DFT results

Calculations on Ta₂Mo₂S₇Te (space group #156) with rev-vdW-DF2 yield an average DOS within approximately ±0.4 eV of the Fermi level of 0.394 states/eV per atom.

With PET-OMat-S (machine-learned potential), we obtain for Cd₃Hg₂S₂Te₃ (space group #8) a ΔEf of -0.3 eV/atom.

With r2SCAN+D3(BJ), we obtain for neutral V(Te) (site 3 of 9) in Bi₂Sb₄Te₉ (space group #156) (45-atom cell, from the pure elements) an E_f of 1.8 eV.

With r2SCAN+rVV10, we obtain for Sr₃CoRuO₆ (space group #167) (remark: doubtful: the run may have ended in a false, metastable or unconverged electronic or spin state) a computed energy separation between the highest filled and lowest empty states of 0.000 eV.

With HSEsol, we obtain for a nanosheet of ordered WSe₀.₅Te₁.₅ (space group #8) (1 layer) a computed direct band gap of 1.584 eV.

Calculations on neutral V(F) (5-fold site) in CsF₂ (space group #139) (30-atom cell) with DFT (PBEsol) yield a net magnetic moment of the simulation cell (spin only) of 1 μ_B and a largest local magnetic moment (spin contribution) of 0.508 μ_B.

Calculations on AgCuGa₂Se₄ (space group #38) with r2SCAN meta-GGA yield a crystal density of 5.577 g/cc, an average nearest-neighbour interatomic distance of 2.444 Å, a unit cell dimension a of 3.950 Å, a lattice parameter b of 7.967 Å, a lattice parameter c of 11.86 Å and a mean Ga–neighbor distance (4 nearest neighbors) of 2.448 Å.

Calculations on Fe₂IrAl₃ (space group #123) with HSE03 yield an average DOS within approximately ±0.2 eV of the Fermi level of 0.192 states/eV per atom, an electron spin polarization in an energy window around EF of -8.46 % and a largest local magnetic moment (spin contribution) of 2.508 μ_B.

With GW (G0W0 from HSE06), we obtain for neutral Cd(Hg) in Cd₃HgS₃Se (space group #38) (32-atom cell) a computed widest gap in the density of states around EF of 1.536 eV and a computed energy separation between the highest filled and lowest empty states of 1.536 eV.

Calculations on the (100) facet of HgC₄N₂H₄Br₂ (space group #12) (6.0 Å film) with DFT (PBEsol) yield an ionization potential of 5.7 eV.

With r2SCAN meta-GGA, we obtain for Hf(Ti) (next to 12 Mo and 2 Ti) in Ti₃Mo₁₃ (space group #38) (1 in 6) a unit cell dimension a of 6.315 Å, a lattice parameter b of 8.919 Å, a lattice parameter c of 8.942 Å, a mean distance between the dopant and its 14 nearest neighbours of 2.948 Å and a relative change in mean atomic volume of 0.869 %.

Calculations on Cu₃Si₂ (space group #166) with HISS yield an average DOS within approximately ±0.2 eV of the Fermi level of 0.210 states/eV per atom.

With r2SCAN+rVV10, we obtain for MnCo4In (space group F-43m) an average DOS within approximately ±0.4 eV of the Fermi level of 0.826 states/eV per atom, an electron spin polarization in an energy window around EF of -59.79 % and a largest local magnetic moment (spin contribution) of 3.814 μ_B.

Calculations on the (101̄0) facet of Ni₃Au₂CuSn₆ (space group #162) (6.1 Å film) with r2SCAN meta-GGA yield an average DOS within approximately ±0.2 eV of the Fermi level of 0.506 states/eV per atom.

Calculations on the (110) facet of Ca₂V₂O₇ (space group #12) (11.2 Å film) with HISS yield an ionization potential of 8.5 eV.

With r2SCAN meta-GGA, we obtain for the (100) surface of RuNbO4 (space group P-421m) (4.8 Å film) an average DOS within approximately ±0.2 eV of the Fermi level of 0.159 states/eV per atom.

Calculations on neutral V(Sb) in K₂Pb₂AsSb (space group #156) (24-atom cell, from the pure elements) with r2SCAN meta-GGA (remark: doubtful) yield an E_f of 1.8 eV.

Calculations on Cd(Se) (site 1 of 2) in beta-SeO₂ (1 in 16) with r2SCAN+D3(BJ)-ATM yield an energy of substitution of 0.1 eV.

With DFT (PBEsol), we obtain for Ni(Pt) in cubic Laves phase LaPt₂ (1 in 16) an average DOS within approximately ±0.4 eV of the Fermi level of 0.510 states/eV per atom.

With PBE0, we obtain for Ga2Te5 (space group I4/m) a computed widest gap in the density of states around EF of 2.262 eV and a computed energy separation between the highest filled and lowest empty states of 2.262 eV. In the lab, Ga2Te5 (I4/m) shows a smallest direct gap of 1.36 eV (film, optical absorption corrected for scattering).

With HSE06 hybrid DFT, we obtain for MgCu₈In₃ (space group #156) an average DOS within approximately ±0.4 eV of the Fermi level of 0.196 states/eV per atom.

With DFT (PBEsol), we obtain for a neutral H interstitial in Li2CaHfF8 (space group I-4) (24-atom cell, from the pure elements) an E_f of 2.7 eV.

Calculations on HfTaNbTe6 (space group Cm) with r2SCAN+D3(BJ) yield a crystal density of 8.062 g/cc, an average nearest-neighbour interatomic distance of 2.793 Å, a unit cell dimension a of 14.97 Å, a lattice parameter b of 3.761 Å, a lattice parameter c of 9.492 Å and a lattice parameter β (conventional cell) of 110.1 °.

With mBEEF, we obtain for neutral Sn(Au) in CuAuSn (space group #216) (24-atom cell, from the pure elements) (remark: doubtful: it includes the strain energy of another functional's geometry) an E_f of 0.1 eV.